With r2SCAN+rVV10, we obtain for hexagonal SrZnSn [P6<sub>3</sub>/mmc, no. 194] a modulus of rigidity of 36 GPa and an E of 85 GPa.
Calculations on KMoO3 [Pm-3m] with r2SCANh yield a calculated energy band gap of 0.00 eV.
With r2SCAN, we obtain for Y2Mg2N3Cl [R-3m] an E<sub>f</sub> of -1.65 eV per atom.
With an optimally tuned hybrid (PBE-based, with a spin-orbit correction), we obtain for tetragonal NaTlSe<sub>2</sub> [I4/mcm, no. 140] a calculated energy difference ΔE<sub>g</sub> between the smallest direct and fundamental band gaps using the optimally tuned (OT) hybrid of 0.19 eV.
With r2SCAN+rVV10, we obtain for orthorhombic Bi<sub>2</sub>SiO<sub>5</sub> [Cmc2<sub>1</sub>, no. 36] a crystal density of 7.97 g/cm³, an E<sub>compound</sub> − E<sub>competing</sub> phases of 2 meV per atom and an E<sub>coh</sub> of 5.07 eV per atom.
With r2SCAN, we obtain for orthorhombic RbMnCrS<sub>2</sub> [Cccm, no. 66] an E<sub>f</sub> of -1.09 eV per atom.
With r2SCAN, we obtain for trigonal Bi<sub>2</sub>Mn<sub>2</sub>Se<sub>5</sub> [P-3m1, no. 164] an atomic volume of 28.3 Å³ per atom.
With r2SCAN+rVV10, we obtain for tetragonal BaMn<sub>5</sub>Sb<sub>4</sub> [I-4m2, no. 119] an E<sub>f</sub> of -0.42 eV per atom.
With r2SCAN, we obtain for monoclinic Li<sub>2</sub>HfV<sub>2</sub>O<sub>5</sub> [C2/m, no. 12] a crystal density of 6.50 g/cm³, an E<sub>compound</sub> − E<sub>competing</sub> phases of 32 meV per atom and an E<sub>coh</sub> of 6.02 eV per atom.
With HSE06, we obtain for K2TlVO4 [I-42m] a calculated direct band gap of 3.98 eV.
With r2SCAN, we obtain for hexagonal RbCoBr<sub>3</sub> [P6<sub>3</sub>/mmc, no. 194] a net magnetic moment μ of 0.00 μB per atom.
Calculations on tetragonal Sr<sub>2</sub>FeNbO<sub>6</sub> [P4/mbm, no. 127] with r2SCAN+U yield a net magnetic moment μ of 0.00 μB per atom.
Calculations on monoclinic Mg<sub>2</sub>BN<sub>2</sub>Cl [C2/m, no. 12] with r2SCAN yield an atomic volume of 16.4 Å³ per atom. Measurements on Mg2BN2Cl (Pbca) find a volume of 14.26 Å³/atom (diffraction).
With r2SCAN, we obtain for MgTiTeO6 [P42nm] an E<sub>f</sub> of -2.31 eV per atom.
With r2SCAN, we obtain for orthorhombic K<sub>5</sub>Mo<sub>4</sub>Re<sub>7</sub>O<sub>31</sub> [Amm2, no. 38] (remark: the magnetic order is undecided) a largest atom-resolved magnetic moment of 0.06 μ_B, a spontaneous magnetization of 0.01 T and a Fermi-level spin polarization magnitude of 14 %.
Calculations on orthorhombic Zn<sub>2</sub>SiS<sub>4</sub> [Pmn2<sub>1</sub>, no. 31] with HSE06 yield a calculated energy band gap of 4.35 eV.
Calculations on hexagonal Hg<sub>3</sub>AsS<sub>4</sub>Br [P6<sub>3</sub>mc, no. 186] with r2SCAN+D4 yield an E<sub>f</sub> of -0.29 eV per atom.
With r2SCAN+rVV10, we obtain for orthorhombic Na<sub>2</sub>Al<sub>3</sub>F<sub>11</sub> [Cmcm, no. 63] a net magnetic moment μ of 0.00 μB per atom.
With r2SCAN, we obtain for orthorhombic LuNiAl [Pnma, no. 62] a crystal density of 8.50 g/cm³, an E<sub>compound</sub> − E<sub>competing</sub> phases of -14 meV per atom, an E<sub>coh</sub> of 4.83 eV per atom and a DOS at the Fermi level of 0.42 per eV per atom.
With r2SCAN disordered spins, mean field, we obtain for monoclinic Fe<sub>2</sub>O<sub>3</sub> [C2, no. 5] (transition: Curie) a mean-field estimate of the Curie point from a disordered-spin calculation of 1001 K.
With PBE, we obtain for ZnMoO4 [P63mc] an atomic volume of 26.2 Å³ per atom. Experimentally, ZnMoO4 (P-1) has a volume of 14.27 Å³/atom (diffraction).
Calculations on monoclinic Zn<sub>2</sub>O(SeO<sub>4</sub>) [C2/c, no. 15] (non-spin-polarized) with r2SCAN yield an atomic volume of 12.2 Å³ per atom.
With PBE, we obtain for tetragonal Mo<sub>4</sub>CoB<sub>3</sub> [I4/mcm, no. 140] an E<sub>f</sub> of -0.41 eV per atom.
With r2SCAN, we obtain for tetragonal TiMnSn [P4/nmm, no. 129] a crystal density of 6.58 g/cm³, an E<sub>coh</sub> of 3.96 eV per atom and a DOS at the Fermi level of 0.442 per eV per atom.
With r2SCAN, we obtain for cubic Fe<sub>4</sub>OsRh<sub>3</sub> [Im-3m, no. 229] an E<sub>f</sub> of -0.10 eV per atom.
Calculations on tavorite-type Fe(SO<sub>4</sub>)(OH) with r2SCAN yield a calculated energy band gap of 1.82 eV.
Calculations on tetragonal PdGa<sub>2</sub>S<sub>4</sub> [P4<sub>2</sub>/mnm, no. 136] with r2SCAN+rVV10 yield an E<sub>f</sub> of -0.69 eV per atom.
With r2SCAN+rVV10, we obtain for tetragonal Mg<sub>9</sub>Cr<sub>2</sub>Sb<sub>2</sub>Se<sub>7</sub> [I4/mmm, no. 139] a crystal density of 4.49 g/cm³, an E<sub>compound</sub> − E<sub>competing</sub> phases of 58 meV per atom, an E<sub>coh</sub> of 3.48 eV per atom and a DOS at the Fermi level of 0.03 per eV per atom.
Calculations on CaCo2B2 [I4/mmm] with r2SCAN yield a net magnetic moment μ of 0.00 μB per atom.
Calculations on orthorhombic Ba<sub>2</sub>LaVO<sub>6</sub> [Cmc2<sub>1</sub>, no. 36] with r2SCAN yield a modulus of rigidity of 27 GPa and an E of 70 GPa.
Calculations on orthorhombic Ca<sub>2</sub>Si [Pnma, no. 62] (non-spin-polarized) with r2SCAN+rVV10 yield a crystal density of 2.20 g/cm³ and an E<sub>coh</sub> of 3.64 eV per atom. In the lab, Ca2Si (PbCl2 type, Pnma) shows a density of 2.17 g/cm³.
Calculations on monoclinic ScOF [P2<sub>1</sub>/c, no. 14] with r2SCAN+rVV10 yield an E<sub>f</sub> of -4.13 eV per atom.